Compound; Space group; Case; experiment; Method; Mean atomic volume [Å3/atom]
CdZnHg₂Te₄; P4̄2m; +1% strain applied along the [001] axis; -; GGA-PBEsol; 32.9
Cu₂NiSn; F4̄3m; 15 GPa; Cu2NiSn (Fm-3m) at ambient pressure: volume = 13.26 Å³/atom (diffraction); GGA-PBE; 12.8
Ti2BSn; P63/mmc; -; -; PET-OMat-S (machine-learned potential); 16.2
Hg₃Ga; P6₃/mmc; -; -; PET-OMAD-S (machine-learned potential); 22.1
rock-salt ZrN; -; -0.75% equibiaxial strain in (001); unstrained ZrN (Fm-3m): volume = 11.99 Å³/atom (diffraction); r²SCAN; 11.9
Ge₂Ti₂Te₅; P3̄m1; +2% strain applied along the [112̄0] axis; -; rev-vdW-DF2; 26.1
AlB₃P₄; P4̄3m; -; -; PET-OMAD-S (machine-learned potential); 13.7
Pt2SiGe; Pmc21; -; -; GGA-PBE; 16.2
LaTiFe₄Si₄; C2/m; -; -; SevenNet-0 (machine-learned potential); 14.4
S; P3₂21; +0.75% equibiaxial strain in (0001); unstrained S (Fddd): volume = 26.15 Å³/atom (293 K, diffraction); PET-OMAD-S+D3(BJ) (machine-learned potential); 21.1
CuAlO₂; P3m1; -; CuAlO2 (R-3m): volume = 10.04 Å³/atom (diffraction); GGA-PBE; 11.5
PbHfO₃; P4mm; -; PbHfO3 (Pbam): volume = 13.97 Å³/atom (diffraction); GGA-PBEsol; 14.0
L10 MnGa; P4/mmm; +1.5% equibiaxial strain in (001); -; GGA-PBE; 13.6
spinel Co₂SiO₄; -; -; Co2SiO4 (Pnma): volume = 10.57 Å³/atom (diffraction); GGA-PBE; 9.7
Si₂GeSn; R3m; +1.6% strain applied along the [11̄00] axis; -; r²SCAN; 24.5
Co₅Pt₃Ni₂; P4/mmm; -; -; GGA-PBEsol; 12.0
LaTi2SbO6; Cm; -; -; vdW-DF-C09; 12.2
Hg₂SSe; P3m1; -; -; GGA-PBEsol; 27.3
NbSiC₂; P3m1; 8 GPa; -; PET-OMAD-S (machine-learned potential); 11.7
BaSrZrSnO₆; F4̄3m; -; -; MACE-MPA-0 (machine-learned potential); 14.6
GaAl₇As₈; P4̄m2; +3% equibiaxial strain in (001); -; r²SCAN; 23.6
antiperovskite Fe₃PdN; -; -; -; CHGNet 0.3.0 (machine-learned potential); 11.4
CdI2-type HfS₂; -; -; -; optB88-vdW; 22.1
WMo₃; P2/m; -; -; EAM (force field); 15.8